Simulation summary

Crystal & Symmetry & Theory & Atomic volume [Å³ per atom] & experiment \\
\hline
Zr$_{2}$Ag & I4/mmm, tetragonal & PBE0 & 21.4 & volume = 21.08 Å³/atom (diffraction) \\
NaSmP$_{2}$S$_{6}$ & P2$_{1}$/c, monoclinic & r2SCAN-L & 22.1 & volume = 21.80 Å³/atom (diffraction) \\
chalcopyrite CdSnAs2 & I-42d & r2SCAN0 & 27.8 & - \\
GdC$_{2}$ & I4/mmm, tetragonal & optB88-vdW & 14.6 & - \\
Zr5Ge3 & P63/mcm & PBE & 20.0 & - \\
omeiite (OsAs2) & Pnnm & PBE & 17.4 & volume = 16.82 Å³/atom (diffraction) \\
MnSiO3 & P21/c & MS2 & 11.6 & volume = 11.39 Å³/atom (diffraction) \\
Cr2GeC MAX phase & P63/mmc & r2SCAN, at 300 K with vibrations & 12.1 & - \\
CsSmGeSe$_{4}$ & P2$_{1}$2$_{1}$2$_{1}$, orthorhombic & vdW-DF2 & 34.8 & volume = 31.04 Å³/atom (298 K, diffraction) \\
Sr2AlNbO6 & Fm-3m & PBE & 12.1 & - \\
zircon-type YbVO$_{4}$ & - & vdW-DF-cx & 12.9 & volume = 12.87 Å³/atom (diffraction) \\
topaz-OH (Al$_{2}$SiO$_{4}$(OH)$_{2}$) & Pnma, orthorhombic & BLYP & 8.6 & - \\
CdMoTeO$_{6}$ & P$\bar{4}$2$_{1}$m, tetragonal & r2SCAN & 14.2 & volume = 14.07 Å³/atom (293 K, diffraction) \\
fluorite-type SrCl2 & Fm-3m & PBE0 & 28.6 & volume = 28.30 Å³/atom (diffraction) \\
Cu2NiSn & Fm-3m & HSE06+D3 & 12.9 & volume = 13.26 Å³/atom (diffraction) \\
CoP & Pnma & MS2 & 11.3 & volume = 11.66 Å³/atom (diffraction) \\
brucite Mg(OH)$_{2}$ & P$\bar{3}$m1, trigonal & revPBE+D3 & 7.9 & volume = 8.20 Å³/atom (diffraction) \\
monoclinic Cu$_{2}$GeS$_{3}$ & - & HSE06 & 18.6 & - \\
RbInS$_{2}$ & C2/c, monoclinic & MS2 & 30.0 & volume = 29.33 Å³/atom (diffraction) \\
Ca$_{4}$LaO(BO$_{3}$)$_{3}$ & Cm, monoclinic & PBE+D3 & 12.9 & volume = 13.01 Å³/atom (diffraction) \\
chalcopyrite-type ZnSiP$_{2}$ & - & BLYP & 20.3 & - \\
scacchite (MnCl$_{2}$) & R$\bar{3}$m, rhombohedral & r2SCAN0 & 24.1 & - \\
filled skutterudite CeOs$_{4}$P$_{12}$ & - & HSEsol & 15.1 & - \\
Ba$_2$CoO$_6$W & Fm$\bar{3}$m & PBE+D3 & 13.3 & volume = 13.30 Å³/atom (diffraction) \\